Calculated properties

Crystal	Space group	Case	measured	Method	Remark	Result
hematophanite (Pb4Fe3O8Cl)	-	at a pressure of 12 GPa	Pb4Fe3O8Cl (P4/mmm) at ambient pressure: ordered moment 3.94 μB (for Fe, 10 K, neutron powder diffraction)	DFT-PBEsol	-	spin polarisation near the Fermi level -65.57 %; largest spin moment on one atom 3.228 μB
CaIn3	Pm-3m, no. 221	-	-	DFT (LDA)	-	shear modulus (Hill average) 27.27 GPa; Young's modulus (Hill average) 69.48 GPa; elastic constant C11 80.40 GPa; elastic constant C12 36.71 GPa; elastic constant C44 31.62 GPa; Poisson's ratio (Hill average) 0.274
NaPbRhH6	F-43m, no. 216	-	-	DFT (r2SCAN)	-	hole mass (harmonic mean over directions) 1.086 m_e
MgTiFe4	F-43m, no. 216	-	-	DFT-PBEsol	doubtful	net magnetic moment 0.89 μB per atom
MgCd3Zn2Te6	P3m1, no. 156	-	-	PET-OMAD-S+D3(BJ) (machine-learned potential)	-	formation energy -0.35 eV per atom
MnFe3PdNi3	Imm2	-	-	MACE-MPA-0 (machine-learned potential)	-	formation energy -0.03 eV per atom
Li6PO5F	F-43m, no. 216	-	-	r²SCAN0	-	onset of strong absorption (10 per μm) 8.883 eV; reflectance at 589 nm 3.559 %; refractive index at 589 nm 1.465; extinction coefficient at 589 nm 0.000; refractive index at 193 nm 1.562; extinction coefficient at 193 nm 0.000
CaAuGa	Pnma	+3.6% shear strain between [001] and [100]	-	optPBE-vdW	-	computed band gap 0.00 eV